Tl$_{3}$Al in No. 187, external pressure of 2 GPa / DFT-PBE / average v$_{F}$ 9.179 10⁵ m/s
La2TiCoO6 in Fm-3m, at 8 GPa / MACE-MPA-0 (machine-learned potential) / mean atomic volume 12 Å^3/atom
GaAlP2 in Pmc21, +2.4% uniaxial strain along [001], other dimensions held / GFN1-xTB (tight binding) / E$_{strain}$ 5.418 meV/atom / σ$_{uniaxial}$ (tensile > 0) 3.232 GPa
Sc$_{2}$InGaO$_{6}$ in No. 164 / vdW-DF-C09 / m$_{e}$* 0.28 m_e
Sr$_{2}$HfSnO$_{6}$ in No. 123 / SCAN (remark: doubtful: it includes the strain energy of another functional's geometry) / formation energy from the elements -3.1 eV atom⁻¹
CoFe$_{2}$ in No. 69, (001) in-plane biaxial strain of -2% / MACE-MPA-0 (machine-learned potential) / mean atomic volume 11 Å^3/atom
Ni$_{3}$PdIn$_{2}$ in No. 107 / DFT-PBE (remark: doubtful: it includes the strain energy of another functional's geometry) / formation energy from the elements -0.1 eV atom⁻¹
TiGaO$_{3}$ in No. 161 / DFT (LDA) / net magnetization 0.2 μ_B/atom
ordered Ga$_{0.5}$Al$_{0.5}$Sb in No. 156 / DFT-PBE / lowest q = 0 optical phonon frequency ν$_{opt}$ (minus sign if imaginary) 43.10 cm^-1
lanthanum aluminum germanide (LaAlGe) in No. 109, under uniaxial strain of -0.75% in the [110] direction / RPBE+D3 (remark: doubtful) / electronic density of states near the Fermi level (within about 0.2 eV) 0.226 states/eV per atom
RbCsGeF$_{6}$ in No. 156 / SevenNet-l3i5 (machine-learned potential) / mean atomic volume 19 Å^3/atom
zinc(II) oxide (ZnO) in No. 216, under uniaxial strain of +0.8% in the [111] direction / DFT-PBE (remark: without LO-TO splitting) / highest Γ-point phonon frequency 359 cm^-1 [experiment: unstrained ZnO (P63mc): highest zone-centre phonon = 551.7 cm⁻¹ (single crystal, 10 K, inelastic neutron scattering)]
LiBeAs in No. 129, under uniaxial strain of -2% in the [100] direction / DFT (LDA) / m$_{e}$* 0.30 m_e
Ru3O4 in Fd-3m / DFT-r2SCAN / electronic density of states near the Fermi level (within about 0.4 eV) 0.948 states/eV per atom / electron spin polarization in an energy window around E$_{F}$ -26.90 % / largest local magnetic moment (spin contribution) 1.363 μ_B
TiSiC$_{2}$ in No. 156, under uniaxial strain of -0.5% in the [0001] direction / DFT-HSE06 / computed lowest direct bandgap 1.676 eV
Ru$_{2}$Co$_{2}$NiSi$_{10}$ in No. 160 / SCAN / electronic density of states near the Fermi level (within about 0.4 eV) 0.315 states/eV per atom
GeBiSbTe4 in R3m, -0.8% biaxial strain in the (0001) plane / rVV10 / lattice parameter along the a axis 4.366 Å / lattice parameter c 41.18 Å / ρ 6.695 g/cm³ / mean nearest-neighbour (NN) spacing 3.058 Å / shortest Bi–X distance (X in the first shell) 3.103 Å / first-shell Bi bond distance (max.) 3.376 Å
Al$_{2}$PBi in No. 160 / PBE+D3 (remark: doubtful: it includes the strain energy of another functional's geometry) / formation energy from the elements -0.2 eV atom⁻¹
NbMo in No. 35 / DFT-r2SCAN / formation energy from the elements -0.1 eV atom⁻¹
Al$_{3}$Cu$_{2}$ in No. 164 / SevenNet-l3i5 (machine-learned potential) / mean atomic volume 15 Å^3/atom
NiAs-type MnSe in P63/mmc, -1% biaxial strain in the (0001) plane / DFT (LDA) / lowest q = 0 optical phonon frequency ν$_{opt}$ (minus sign if imaginary) 117.3 cm^-1
fluorite-type Al2Cu in Fm-3m, -1% biaxial strain in the (001) plane / PET-OMAD-S (machine-learned potential) (remark: without LO-TO splitting) / highest Γ-point phonon frequency 297 cm^-1
Ba$_{2}$ZnS$_{3}$ in No. 62, -1.5% biaxial strain in (001), no Poisson relaxation / PET-OMat-S (machine-learned potential) / E$_{strain}$ 3.885 meV/atom / mean in-plane normal stress in the tension-positive convention -1.562 GPa
Na3OCl in Pm-3m / DFT (LDA) / lowest q = 0 optical phonon frequency ν$_{opt}$ (minus sign if imaginary) 81.59 cm^-1 / one-third of the trace of the high-frequency dielectric tensor 2.972 / direction-averaged n(0) 1.724 / optical birefringence (extraordinary minus ordinary) 0.000